At the r²SCAN+U level, O26P2W7 [P321] (remark: without LO-TO splitting) shows a highest optical phonon frequency at Γ of 1339 1/cm.
According to r2SCAN meta-GGA, H6MgRuSc [F-43m] has a rigidity modulus of 30 GPa and a Young's modulus (Y) of 80 GPa.
At the DD-r²SCANH level, rocksalt magnesium oxide shows a computed band-gap energy of 8.78 eV. In the lab, MgO (Fm-3m) shows a band gap of 7.67 eV (ground-state structure, not zinc-blende).
At the r2SCAN meta-GGA level, B2RuSc2 [Cmmm] shows a net magnetization of 0.00 Bohr magnetons per atom.
At the r2SCAN meta-GGA level, AuBe2 [Fd-3m] (wavelength: 633, thickness: 10) shows a smallest principal plasma frequency ħω_p of 6.22 eV, a middle principal plasma frequency normalised by the highest of 1, a reflectance (633 nm) of 49 %, a −ε′/ε″ (633 nm) of 0.13, a CIELAB lightness of 71 and an a* (+ red, − green) of 5.
At the r2SCAN meta-GGA level, the (0001) Al8CoFe3N12 surface [P3m1] shows a surface energy of 1.46 J/m^2.
According to r²SCAN+rVV10, Cu3H3Pd4 [I4mm] has a rigidity modulus of 57 GPa and a Young's modulus (Y) of 155 GPa.
According to r²SCAN+rVV10, Ca2GeS4 [Pnma] has an energy of the next band above the CBM at the same k-point, relative to the CBM of 0.11 eV, a closest approach in energy of the top valence band to the next lower band around the VBM of 0.00 eV, a lowest hole effective mass in any crystal direction of 1.01 m0, a largest principal effective mass of holes of 4.59 m0, a splitting between the spin-up and spin-down valence band maxima of 0.00 eV and a vertical energy spacing from the valence band edge to the next band below of 0.01 eV.
At the r2SCAN meta-GGA level, Mg4Ag3AuSb4 [I-4c2] shows a ΔHf of -0.29 eV per atom.
At the r2SCAN meta-GGA level, CaSc3O2N2 [R-3m] shows a transparency bandwidth above the lowest plasmon energy of 1.43 eV, a hyperbolic window width ΔE of 0.51 eV, a CIELAB chroma of 49, a CIELAB lightness of 55, an a* (+ red, − green) of 26 and a CIE b* of 42.
At the r2SCAN meta-GGA level, IrSi2 [Fm-3m] shows a volume of 15.2 Å³/atom.
According to r²SCAN+rVV10, P2SrTh [R-3m] has a net magnetization of 0.00 Bohr magnetons per atom.
At the r2SCAN meta-GGA level, Ga3Nb2Zn3 [Fmmm] shows a net magnetization of 0.00 Bohr magnetons per atom.
According to r2SCAN meta-GGA, Ba2CoO6Re [Fm-3m] has a magnetic polarization J of 0.00 T.
At the HSE06 hybrid DFT level, BGO (bismuth germanate) shows a net magnetization of 0.00 Bohr magnetons per atom.
According to r²SCAN+U, MgF2 (magnesium fluoride) [Pnma] has a volume of 11.6 Å³/atom. Measurements on MgF2 (P42/mnm) find a volume of 10.88 Å³/atom (diffraction).